First-principles data

wurtzite CdO | PBE | volume 17.0 Å³ per atom [measured: CdO (Fm-3m): volume = 12.95 Å³/atom (diffraction)]
K2CoNiF6 [P4/mmm] | PBEsol (remark: doubtful: the run may have ended in a false, metastable or unconverged electronic or spin state) | volume 12.9 Å³ per atom
VRbKF6 [#216] | PBE | volume 21.6 Å³ per atom
NiC3Sb4 [#121], pressurized to 4 GPa | rev-vdW-DF2 | volume 18.2 Å³ per atom
GaLiSe2 [#160] | revPBE+D3(BJ) | volume 22.2 Å³ per atom [measured: GaLiSe2 (Pna21): volume = 22.98 Å³/atom (diffraction)]
SnTi3 [#221] | WC | volume 17.4 Å³ per atom
SnSi5Ge6 [#6], ε_[100] = -1.6%, uniaxial | GFN1-xTB (tight binding) | volume 23.6 Å³ per atom
BaCrSb2 [I4/mmm] | PBEsol | volume 28.5 Å³ per atom